TlInAt$_2$ (#166) by r²SCAN+rVV10 -> theoretical VBM–CBM gap 1.23 eV
rock-salt LuBi by r²SCAN+rVV10 -> theoretical VBM–CBM gap 0.00 eV; vs measured: band gap = 0 eV (metallic, no gap)
La$_3$RuGa$_2$ (#62) by DFT (r2SCAN) -> theoretical VBM–CBM gap 0.00 eV
RbAm$_2$F$_8$ (#12) by hybrid DFT (HSE06) -> theoretical VBM–CBM gap 0.00 eV
Ta$_2$MnSi$_3$ (#194) by DFT (r2SCAN) -> theoretical VBM–CBM gap 0.00 eV
FrFeCl$_3$ (#15) by hybrid DFT (HSE06) -> theoretical VBM–CBM gap 3.60 eV
NaCa$_2$YBr$_8$ (#10) by r²SCAN+rVV10 -> theoretical VBM–CBM gap 4.42 eV
CaHfAu$_2$ (#123) by DFT (r2SCAN) -> theoretical VBM–CBM gap 0.00 eV
Cu$_2$NiSnSe$_4$ (#5) by hybrid DFT (HSE06) -> theoretical VBM–CBM gap 0.64 eV; vs measured: Cu2NiSnSe4 (I-4): band gap = 1.1 eV (powder, diffuse reflectance)
YMnPaO$_6$ (#149) by hybrid DFT (HSE06) -> theoretical VBM–CBM gap 3.21 eV
PdAu8In2 (C2/m) by hybrid DFT (HSE06) -> theoretical VBM–CBM gap 0.00 eV
BaAlNbO$_5$ (#15) by DFT (r2SCAN) -> theoretical VBM–CBM gap 3.47 eV